We ran DFT (LDA) on monoclinic Ag11 Ni1 Sb1 Sn3 in Pm (under biaxial strain of -3% in the (100) plane, other dimensions fixed) and found that its density of states within about 0.4 eV of the Fermi energy is 0.306 states/eV per atom.

When VNb2CN2 in I4mm is calculated with DFT (LDA), the density of states within about 0.2 eV of the Fermi energy is 0.727 states/eV per atom and the highest spin moment of any atom is 0.000 μB.

When orthorhombic Co1 Fe1 Mn1 Ni1 in Pmmm (ε_[100] = -1%, uniaxial) is calculated with DFT (LDA), the density of states within about 0.2 eV of the Fermi energy is 1.517 states/eV per atom, the mean Fermi velocity ⟨v_F⟩ is 2.362 10⁵ m/s, the DOS spin polarization near E_F is 37.00 % and the highest spin moment of any atom is 1.560 μB.

We ran PET-OMat-S (machine-learned potential) on tetragonal Cd1 Li2 Se4 Sn1 in I4̄2m and found that its volume is 26.9 Å³/atom. When Cd1 Li2 Se4 Sn1 (Pna21) is measured, the volume is 25.80 Å³/atom (293 K, diffraction).